DFT results

According to r²SCAN, Li2CuSn intermetallic (space group F-43m) has a formation energy of -0.33 eV/atom.

According to r²SCAN, cesium tungsten cobalt arsenide (Cs3W2Co4As6) (space group I4/mmm) has a site magnetic moment (max.) of 0.63 μ_B, a saturation magnetisation μ_0M_s of 0.00 T, an abs(P(EF)) of 0.0 % and an energy by which FM order is favored over the best competing order of -5 meV per magnetic atom.

At the r²SCAN level, LuNi4Ga2 intermetallic (space group P42/mnm) shows a formation energy of -0.44 eV/atom.

According to LDA against the same mixture, titanium nitride (Ti7N8) (space group Fm-3m) (compare: mixture) has a LDA energy relative to the mixture of competing phases of 13 meV atom⁻¹.

At the HSE06 level, lanthanum copper oxysulfide (space group P4/nmm) shows a magnetic moment per atom of 0.00 μ_B/atom.

According to r²SCAN, Pr2Co2B2Cl (space group I4/mmm) has a formation energy of -0.81 eV/atom.

Measurements on MgSc2Se4 (Fd-3m) find an optical gap of 2.3 eV (a weak edge, below a stronger one near 2.8 eV, at 295 K, from a Tauc plot of absorption, on a powder). According to HSE06, spinel MgSc2Se4 (space group Fd-3m) has a theoretical energy gap of 2.03 eV.

According to r2SCAN+rVV10, rubidium bismuth chloride (RbBiCl4) (space group P2/c) has a calculated density of 3.76 g/cm³, a decomposition energy (negative if stable) of 29 meV atom⁻¹ and a cohesive energy Ec of 3.05 eV/atom.

According to our DFT code (PBEsol), Si: the Si(001) surface with 1 B and 2 Si added, structure af6b83 has an energy relative to the initial configuration of -2.34 eV.

According to r²SCAN, cesium actinium molybdenum oxide (CsAcMo2O8) (space group I-4) has a mean atomic volume of 17.0 Å3/atom.

At the VASP (PBEsol) level, MoS2 with 20% WS2, doped with 10^17.5 cm⁻³ Ta, grown at 1025 °C with anion share 0.7 (remark: in holes, at the solubility limit) shows a log10 of the doping limit per cubic centimeter of 20.98.

At the PBE level, the (112) surface of BaRhGe3 (space group I4mm) shows a surface energy of 0.77 J/m^2.

According to optB86b-vdW, Nb2CCl2 (space group R-3m) has a formation energy of -1.18 eV/atom.

At the HSE06 level, strontium tin selenide (Sr3Sn4Se7) (space group P1) shows a theoretical min. direct gap of 1.21 eV.

At the PBE level, ThAu2Pb intermetallic (space group Fm-3m) shows a formation energy of -0.55 eV/atom.

According to Quantum ESPRESSO (PBE, equivalent core), Cl–Si(O)(O)–Si–H dimers at +0.5% strain has a 2p core-level shift (CLS) of the left silicon atom of 2.75 eV and a Si 2p core-level shift of the right atom of 0.40 eV.

At the DFT code (r2SCAN) level, Li-doped CdTe (10^20.6 cm⁻³) grown at 1000 °C with an anion share of 0.6 shows a log10 hole carrier concentration (cm-3) of 19.69, an acceptor ionization energy EA of 0.0498 eV, a common logarithm of the solubility per cubic centimeter of 21.39 and a supersaturation of the dopant of -0.129 eV.

At the HSE06 level, Sn2TeO7 (space group P21212) shows a theoretical energy gap of 2.42 eV.

According to r²SCAN, Ra2PdAu (space group Fm-3m) has a theoretical energy gap of 0.00 eV.

As measured, MgVO3 (Cmmm) has a volume of 13.88 Å³/atom (diffraction). According to r2SCAN+U, MgVO3 (space group Cmcm) has a mean atomic volume of 13.9 Å3/atom.

At the r²SCAN level, ScGeSbO6 (space group P312) shows a calculated density of 5.58 g/cm³ and a cohesive energy Ec of 5.34 eV/atom.

According to HSE06, with the vacuum from r2SCAN+rVV10, a (001)-oriented surface of thorium nitride bromide (space group P4/nmm) has a HSE06 ionisation potential (IP) of 6.62 eV.

As measured, La (P63/mmc) has a cohesive energy of 4.38 eV per atom (standard sublimation enthalpy). As measured, La (fcc, Fm-3m) has a density of 6.166 g/cm³. At the r²SCAN level, β-lanthanum (spin-unpolarized) shows a calculated density of 6.25 g/cm³, a cohesive energy Ec of 3.92 eV/atom and a Fermi-level density of states of 1.967 per eV per atom.

According to our DFT code (r2SCAN, Freysoldt), polar HfO2 with an O3c vacancy next to La (Δμ(O) = −2 eV) (remark: Fermi level 2 eV below the conduction edge) has a formation energy E_f of 3.26 eV.

At the r²SCAN level, the (10-11) surface of La2SF4 (space group R-3m) shows a surface energy of 0.65 J/m^2.

According to r2SCAN+rVV10, calcium yttrium copper iodide (CaYCuI6) (space group P312) has a calculated density of 4.79 g/cm³, a decomposition energy (negative if stable) of 67 meV atom⁻¹ and a cohesive energy Ec of 3.47 eV/atom.

At the r2SCAN+rVV10 level, boron subphosphide (space group R-3m) shows a magnetic moment per atom of 0.00 μ_B/atom.

At the r2SCAN+rVV10 level, a (0001)-oriented surface of Ba2SbH (space group R-3m) shows a surface energy of 0.34 J/m^2.

According to r²SCAN, MgPt2Au intermetallic (space group P2/m) has a formation energy of -0.47 eV/atom.

According to r²SCAN, the (110) surface of ZrIr (space group Pm-3m) has a surface energy of 1.36 J/m^2.

According to r²SCAN, Hf2Ge3Sb (space group P4mm) has a calculated density of 9.82 g/cm³, a decomposition energy (negative if stable) of 103 meV atom⁻¹, a cohesive energy Ec of 4.89 eV/atom and a Fermi-level density of states of 0.40 per eV per atom.

According to r²SCAN, NaSi(CN2)N (space group Pbca) has a theoretical min. direct gap of 4.67 eV.